First-principles data

tetragonal NbTa$_{2}$ (I4/mmm)
functional: HSE06
lowest optical phonon at the zone centre (negative if imaginary): 125.9 cm⁻¹

rhombohedral niobium indium carbide (R3m)
functional: HSE06
volume: 15.6 Å³ per atom

rhombohedral CdIn$_{2}$O$_{6}$Zn$_{2}$ (R3m)
functional: LMBJ
hole mass (harmonic mean over directions): 1.929 m_e

tetragonal GaMgSrZn$_{2}$ (I4mm)
functional: r²SCAN
volume: 22.2 Å³ per atom

monoclinic AsGa$_{2}$P (Cm)
functional: GFN1-xTB (tight binding)
volume: 23.2 Å³ per atom

tetragonal Sc$_{2}$Y (I4/mmm)
functional: PET-OMAD-S (machine-learned potential)
shear modulus (Hill average): 23.33 GPa
Young's modulus (Hill average): 59.60 GPa
elastic constant C11: 81.68 GPa
elastic constant C12: 16.13 GPa
elastic constant C13: 35.47 GPa
elastic constant C33: 63.38 GPa

Cu2CdO4 (I41/amd)
functional: PBEsol
elastic constant C11: 175.4 GPa
elastic constant C12: 38.44 GPa
elastic constant C13: 36.05 GPa
elastic constant C33: 58.84 GPa
elastic constant C44: 17.19 GPa

rhombohedral Ag$_{2}$CsF$_{6}$Rh (R-3)
functional: rev-vdW-DF2
volume: 17.9 Å³ per atom

tetragonal BiKMg (P4/nmm)
functional: GW (G0W0@r2SCAN)
calculated band gap: 1.31 eV
experiment: band gap = 0.02 eV (single crystal, 5.2 K, scanning tunnelling spectroscopy)

rhombohedral BeS$_{4}$TeZn$_{4}$ (R3m)
functional: r²SCAN
lowest optical phonon at the zone centre (negative if imaginary): 38.08 cm⁻¹

hexagonal GePtZr (P-6m2)
functional: PET-OMat-S (machine-learned potential)
shear modulus (Hill average): 68.67 GPa
Young's modulus (Hill average): 179.3 GPa
energy relative to the F-43m structure: 75.25 meV/atom
Poisson's ratio (Hill average): 0.305
longitudinal speed of sound in a polycrystal: 4.649 km/s
transverse speed of sound in a polycrystal: 2.460 km/s

cubic MoVW$_{2}$ (Fm-3m), cell parameters taken from Nb$_{2}$VMo
functional: PBEsol
calculated band gap: 0.00 eV

rhombohedral Al$_{4}$CoCu (R-3m)
functional: MACE-MPA-0 (machine-learned potential)
volume: 15.5 Å³ per atom

trigonal GeSn (P-3m1)
functional: PBEsol
remark: without LO-TO splitting
top optical phonon: 229 cm⁻¹

rhombohedral O$_{6}$Sb$_{2}$SnSr (R3)
functional: HSE06
calculated band gap: 4.21 eV

SrPd3Au2 (P6/mmm)
functional: r²SCAN
volume: 19.7 Å³ per atom

trigonal Rh$_{9}$Ta$_{2}$Zr (P-3m1), ε = +2% along [11-20], all other strain components zero
functional: r²SCAN
lowest optical phonon at the zone centre (negative if imaginary): 89.07 cm⁻¹

rhombohedral Co$_{3}$Mn (R-3m), cell parameters taken from RuCo$_{3}$
functional: SevenNet-l3i5 (machine-learned potential)
lowest optical phonon at the zone centre (negative if imaginary): 75.18 cm⁻¹

monoclinic Ag$_{4}$CaSr$_{5}$Zn$_{2}$ (C2/m), pressurized to 4 GPa
functional: PBEsol
volume: 24.9 Å³ per atom

antiperovskite Sr3NSb (Pm-3m), -1% biaxial strain in the (001) plane
functional: AM05
volume: 27.0 Å³ per atom

orthorhombic AgCu$_{2}$PS$_{4}$ (Pmn2$_{1}$), biaxial ε$_{∥}$ = +0.8%, (001) plane
functional: PBEsol+D3
energy relative to the unstrained cell: 1.081 meV/atom
mean in-plane stress, positive in tension: 1.231 GPa

Ni2Cu (P-3m1)
functional: HSE06
remark: doubtful
volume: 11.4 Å³ per atom

hexagonal lead(II) telluride (P6$_{3}$/mmc), biaxial ε$_{∥}$ = +2.4%, (11-20) plane
functional: revTPSS
energy relative to the unstrained cell: 7.519 meV/atom
mean in-plane stress, positive in tension: 1.477 GPa

K4SSe (P4/mmm)
functional: PET-MAD-S 1.6 (machine-learned potential)
lowest optical phonon at the zone centre (negative if imaginary): 77.38 cm⁻¹

trigonal Cs$_{2}$PSbSn$_{2}$ (P3m1)
functional: SOGGA11
remark: without LO-TO splitting
top optical phonon: 232 cm⁻¹

TiRuNiAl (F-43m), on the lattice of HfRuNiAl
functional: HSE06
net moment: 0.25 μB per atom

YMoC2 (P63/mmc)
functional: HSE06
elastic constant C33: 433.2 GPa
elastic constant C44: 117.0 GPa
Poisson's ratio (Hill average): 0.269
longitudinal speed of sound in a polycrystal: 7.631 km/s
transverse speed of sound in a polycrystal: 4.292 km/s
elastic Debye temperature: 616.3 K

Ga4Al4TeSe7 (P3m1), +1% uniaxial strain along [11-20]
functional: rVV10
remark: without LO-TO splitting
top optical phonon: 433 cm⁻¹

Au2SnCuIn2 (P-4m2)
functional: PBEsol
lowest optical phonon at the zone centre (negative if imaginary): 34.37 cm⁻¹

orthorhombic GeLaZn (Imma)
functional: PBEsol
longitudinal speed of sound in a polycrystal: 4.416 km/s
transverse speed of sound in a polycrystal: 2.546 km/s
elastic Debye temperature: 298.2 K

orthorhombic copper(I) chromite (Cmcm), pressurized to 3 GPa
functional: PBEsol
highest zone-centre vibration of the computed cell: 733.2 cm⁻¹
largest spin moment on one atom: 2.354 μB
experiment: CuCrO2 (R-3m): ordered moment = 2.8 μB (for Cr, give or take 0.2, the largest moment of an elliptical helix, at 5 K, by neutron diffraction, on a single crystal)

tetragonal BeCd$_{4}$Te$_{5}$ (I-4), pressurized to 2 GPa
functional: PET-OMAD-S (machine-learned potential)
volume: 30.0 Å³ per atom